Simulation summary

According to r²SCAN+rVV10, CdIn₄Sb₄S (Cm) has a volume per atom of 32.6 Å³/atom. According to r²SCAN, Sr3N2 (P-3m1) has a magnetization M of 0.00 μB/atom. According to r²SCAN, hexagonal CsMgCl₃ (P6₃/mmc) has a magnetization M of 0.00 μB/atom. At the r²SCAN+rVV10 level, NaGa(SO₄)₂ (C2/m) shows a density ρ of 3.40 g/cm³, a formation energy with respect to competing phases of -13 meV atom⁻¹ and an E_coh of 4.55 eV per atom. At the r²SCAN level, Na₃BS₃ (C2/c) shows a formation energy from the elements of -1.13 eV per atom. At the r²SCAN level, B33 HfNi (Cmcm) shows a formation energy from the elements of -0.50 eV per atom. Measurements on it find a formation enthalpy of -96.7 kJ/mol, or -0.501 eV per atom (by direct synthesis calorimetry). According to r²SCAN+rVV10, AgGa(SeO₄)₂ (C2/m) has an incompressibility of 60 GPa. At the r²SCAN+U level, MgFeGe₂O₆ (C2/c) shows an incompressibility of 132 GPa.